Computed values

Crystal	Space group	Theory	Bulk modulus [GPa]	lab value
Cu4O3(O2)	C2	r²SCAN+U+rVV10	126	-
PbLaBiO6	P312, trigonal	DFT-r2SCAN	118	-
Y2CuAl3	P63/mmc	DFT-r2SCAN	86	-
CuCd2ZnS4	I-42m, tetragonal	DFT-r2SCAN	68	-
La2Zn2O5	Ima2, orthorhombic	DFT-r2SCAN	140	-
BaHfBi	I4/mmm, tetragonal	r²SCAN+rVV10	23	-
Pd3Cu2Au4Sn	Pmmm, orthorhombic	r²SCAN+rVV10	170	-
InGaS2	R3m, rhombohedral	r²SCAN+rVV10	33	-
copper monotelluride	P4/nmm, tetragonal	r²SCAN+rVV10	34	-
orthorhombic lanthanum indate	Pnma, orthorhombic	DFT-r2SCAN	159	-
CrIr3	I4/mmm	DFT-r2SCAN	308	-
MgIn30TcSe40S8	P1	r²SCAN+rVV10	42	-
Hf2ZrSi2Se	Pmmn	DFT (LDA)	137	-
MgFeSi2N4	Pc, monoclinic	DFT-r2SCAN	197	-
YPbGe2	Cmcm, orthorhombic	DFT (LDA)	71	-
SrDy3Si4	Pmn21	r²SCAN+rVV10	83	-
SrPt4P6	P21/c	DFT-r2SCAN	146	-
AgTaS3	Cmcm, orthorhombic	DFT-r2SCAN	93	-
Y8HfN8F2	C2/m, monoclinic	r²SCAN+rVV10	152	-
Na2Mg3Fe5O10	P-1, triclinic	r²SCAN+U+rVV10	156	-
K2SrCu4O8	Immm, orthorhombic	DFT-r2SCAN	58	-
ThGeO	I4_1/amd, tetragonal	DFT-r2SCAN	127	-
TmAgGe	P-62m, hexagonal	DFT-r2SCAN	97	-
CaMgHf2O6	R-3, rhombohedral	DFT-r2SCAN	150	-
NiAs-type aluminum arsenide	P6_3/mmc, hexagonal	DFT-r2SCAN	93	bulk modulus 73 GPa (NiAs type, high-pressure phase, extrapolated to zero pressure, EDXD)
K2ZnSiSe4	I-42m	DFT-r2SCAN	27	-
Nb2WRe5N12	P321, trigonal	DFT-r2SCAN	252	-
KZr2OTe2	P4/mmm, tetragonal	r²SCAN+rVV10	51	-
Co3RuPd2	R3m, rhombohedral	DFT-r2SCAN	209	-
Th3IrIn5	P-62m	DFT-r2SCAN	87	-
LiCd3InS5	Pm, monoclinic	r²SCAN+rVV10	40	-
Al4SiC4	I-42m, tetragonal	DFT-r2SCAN	168	Al4SiC4 (P63mc): bulk modulus 182 GPa (powder, 295 K, energy-dispersive synchrotron X-ray diffraction to 6 GPa)